hexagonal BaNi9P5 (P63/mmc) / DFT (PBE) / lattice constant a: 6.511 Å / unit cell dimension c: 10.88 Å [observed: a = 6.536, c = 10.854 Å (single crystal, single-crystal X-ray diffraction)]
GeS2 (Ibam) / r2SCAN+D3(BJ) (remark: without LO-TO splitting) / highest phonon wavenumber at q = 0 (without LO–TO splitting): 457 1/cm
cubic tungsten (Im-3m) / SCAN / density of states at the Fermi level: 0.408 states/eV per atom / average Fermi velocity: 8.905 10⁵ m/s / G_VRH: 158.5 GPa / polycrystalline Young's modulus (Hill): 409.7 GPa / c11: 567.1 GPa / c12: 209.5 GPa [observed: shear modulus 153 GPa (bcc), Young's modulus 407 GPa (bcc, 298 K), C11 501 GPa (bcc, single crystal, 298 K), C12 203 GPa (bcc, single crystal)]
tetragonal Sr2HfZrO6 (P4/mmm), at the lattice parameters of Sr2HfTiO6 / DFT (PBEsol) / calculated band gap: 3.53 eV
rhombohedral Sc4InN5 (R-3m), uniaxial [11-20] strain of +1.5% / DFT (PBEsol) / mean atomic volume: 11.6 Å³/atom
hexagonal BiVSe4 (P-6m2) / PBE+D3(BJ) / E_form: -0.23 eV/atom
cubic RhAgCuAl (F-43m) / DFT (PBE) / DOS near EF (about ±0.2 eV): 0.458 states/eV per atom / average Fermi velocity: 6.739 10⁵ m/s
monoclinic InGa3P4 (Cm), biaxial ε∥ = +2.4%, (100) plane / DFT (PBE) / calculated band gap: 0.63 eV
LiOH (P4/nmm), -0.75% uniaxial strain along [100] / MACE-MPA-0+D3(BJ) (machine-learned potential) / strain-induced change in total energy: 0.071 meV atom⁻¹ / σ (uniaxial, tension positive): -0.341 GPa
PbZrNAs (P3m1), at 2 GPa / rev-vdW-DF2 / lattice constant a: 3.436 Å / unit cell dimension c: 8.496 Å / D_calc: 7.404 g/cm^3 / avg. NN distance rNN: 2.406 Å / minimum first-shell distance around As: 2.661 Å / longest As–X distance (X = first-shell neighbor): 2.661 Å
Pb6PAs3 (R-3m), +0.5% biaxial strain in the (0001) plane / PET-OMAD-S (machine-learned potential) / mean atomic volume: 32.5 Å³/atom
rhombohedral Cs4HfZrI12 (R-3m) / PET-OMat-S (machine-learned potential) / E_form: -1.41 eV/atom
InSbAl2As4 (Pm) / PET-MAD-S 1.6 (machine-learned potential) / G_VRH: 15.74 GPa / polycrystalline Young's modulus (Hill): 42.71 GPa
hexagonal close-packed tantalum / MACE-MPA-0 (machine-learned potential) / energy relative to bcc: 274.3 meV atom⁻¹
monoclinic MnFe2 (C2/m), uniaxial [100] strain of -2.25% / MACE-MPA-0 (machine-learned potential) / mean atomic volume: 10.6 Å³/atom
orthorhombic Si2GeO6 (C222), (001)-plane biaxial strain: -2.4%, cell clamped out of plane / HSE06@PBE / calculated minimum direct energy gap: 6.629 eV
beta-germanium nitride, uniaxial [1-100] strain of +2.25% / PET-OMAD-S (machine-learned potential) / mean atomic volume: 12.5 Å³/atom
Cu2ZnGeTe4 (I-42m), -0.5% biaxial strain in the (001) plane / r2SCAN meta-GGA / mean atomic volume: 27.1 Å³/atom
alpha-gallium fluoride / DFT (PBEsol) (remark: without LO-TO splitting) / highest phonon wavenumber at q = 0 (without LO–TO splitting): 639 1/cm
hexagonal barium hafnium sulfide (P63/mmc) / DFT (PBE) / lattice constant a: 6.912 Å / unit cell dimension c: 6.201 Å / D_calc: 5.334 g/cm^3 / avg. NN distance rNN: 2.728 Å
tetragonal KBa4Fe10As10 (I4/m) / DFT (PBE) / mean atomic volume: 20.2 Å³/atom
tetragonal TaZrC2 (P4/mmm) / MACE-MPA-0 (machine-learned potential) / c44: 204.7 GPa / Poisson's ratio (Voigt–Reuss–Hill average): 0.228 / aggregate compressional wave velocity VP: 7.795 km s⁻¹ / transverse wave speed cT in a polycrystalline solid: 4.628 km s⁻¹ / θD^el: 665.5 K
trigonal In6PAs5 (P3m1), biaxial ε∥ = +1.2%, (0001) plane / r2SCAN meta-GGA / lattice constant a: 4.347 Å / unit cell dimension c: 20.89 Å / D_calc: 5.316 g/cm^3 / avg. NN distance rNN: 2.630 Å / minimum first-shell distance around P: 2.565 Å / longest P–X distance (X = first-shell neighbor): 2.625 Å
monoclinic Fe3CoNi2 (C2/m), uniaxial [001] strain of +2% / DFT (PBE) / magnetic moment per atom: 1.76 μB/atom